DFT results

rhombohedral Th$_2$GeC(11-23) surface [R-3m, No. 166]
functional: r2SCAN+rVV10
workfunction: 2.59 eV

monoclinic Au$_2$SiO$_3$ [C2/c, No. 15]
functional: an optimally tuned hybrid (PBE-based, with a spin-orbit correction)
calculated band gap indirectness (E$_{dir}$ − E$_g$) from the optimally tuned hybrid: 0.03 eV

monoclinic Gd$_{15}$Ti$_9$O$_{40}$ [Pm, No. 6]
functional: r2SCAN meta-GGA
remark: the magnetic order is undecided
net magnetization: 0.09 Bohr magnetons per atom

Ba3(CN2)2Te [Pnnm]
functional: HSE06 hybrid DFT
formation enthalpy: -1.03 eV per atom

orthorhombic Li$_2$CuO$_2$ [Immm, No. 71]
functional: r2SCAN+U
volume: 9.7 A^3/atom
measured: volume = 9.85 Å³/atom (diffraction)

hexagonal Ir$_6$InSn$_2$B$_3$(0001) surface [P-62m, No. 189], slab: large
functional: RPBE
energy of hydrogen adsorption with the revised Perdew–Burke–Ernzerhof (RPBE) functional: -0.18 eV
energy of sulfur adsorption with the revised Perdew–Burke–Ernzerhof (RPBE) functional: -0.68 eV
ΔE_H* − ΔE_S* (RPBE): 0.50 eV

CuVMoTeO8 [P-1]
functional: r2SCAN meta-GGA
decomposition energy ΔE$_d$ (compound minus competing phases): 36 meV per atom

trigonal Al$_2$GeSe$_2$ [P-3m1, No. 164]
functional: HSE06+D3
formation enthalpy: -0.63 eV per atom

rhombohedral Cd$_7$Zn$_{24}$AlPTe$_{31}$ [R3m, No. 160]
functional: HSEsol
calculated electronic band gap: 2.00 eV

monoclinic Ag$_{11}$Sb [C2/m, No. 12]
functional: r2SCAN meta-GGA
bulk modulus B: 93 GPa

MoAs2S [P-1], (001) surface, slab: large
functional: r2SCAN meta-GGA
r²SCAN ΔE$_{ads}$(H): -0.65 eV
OH adsorption energy (r2SCAN): -0.35 eV
E$_{ads}$(H) − E$_{ads}$(OH) (r²SCAN): -0.30 eV

MgB2N2 [R-3m], (10-17) surface
functional: r2SCAN meta-GGA
surface energy σ: 0.62 J/m²